Simulation summary

At the r²SCAN level, CaCl2F8 [#15] shows a bulk modulus of 22 GPa.
At the r²SCAN level, Mn2Ga2AlSi [Pmm2] shows an atomic volume of 13.7 Å³/atom.
According to r²SCAN, the (201) surface of MnCoB [Pnma] has a work function φ of 4.10 eV.
According to r2SCAN+rVV10, ZrMoO5 [#2] has an E_form of -2.79 eV atom⁻¹.
According to r2SCAN+rVV10, CoGaSb2 [#63] (remark: the magnetic order is undecided) has a net magnetic moment μ of 0.21 μB/atom.
According to r²SCAN, Cr2Si [Immm] has a maximum local moment m_max of 2.22 μ_B, a spontaneous magnetization of 0.53 T and an absolute DOS spin polarization at E_F of 37 %.
According to r²SCAN, BaMn2N2 [#71] has a ρ of 5.65 g/cm3, an E_compound − E_competing phases of 25 meV/atom, an atomisation energy per atom of 4.27 eV atom⁻¹ and a DOS at E_F of 0.29 per eV per atom.
According to r²SCAN, LaCoNi4 [#191] has a net magnetic moment μ of 0.49 μB/atom.
According to r2SCAN+U, Ti2O3 [#12] has a rigidity modulus of 60 GPa and a modulus of elasticity of 162 GPa. As measured, Ti2O3 (R-3c) has a shear modulus of 94.5 GPa.
At the r2SCAN+rVV10 level, SnSiF [P2/c] shows a net magnetic moment μ of 0.00 μB/atom.
According to HSE, Lu2Cr6MoN9 [#148] has a calculated VBM–CBM gap of 2.03 eV.
At the r²SCAN level, the (211) facet of LiBC [#109] shows a surface energy per unit area of 1.04 J/m^2.
According to r²SCAN, W2MnB2 [#65] has an atomic volume of 10.8 Å³/atom. As measured, W2MnB2 (P4/mbm) has a volume of 10.58 Å³/atom (diffraction).
According to r²SCAN, ScRuN [#131] has an atomic volume of 13.7 Å³/atom.
According to r2SCAN+rVV10, GaP3N6 [#14] has a calculated smallest direct band-gap energy E_g,dir of 4.63 eV.
According to r²SCAN, TaFeAl2 [Pmm2] has a ρ of 8.43 g/cm3, an E_compound − E_competing phases of 72 meV/atom, an atomisation energy per atom of 5.22 eV atom⁻¹ and a DOS at E_F of 0.20 per eV per atom.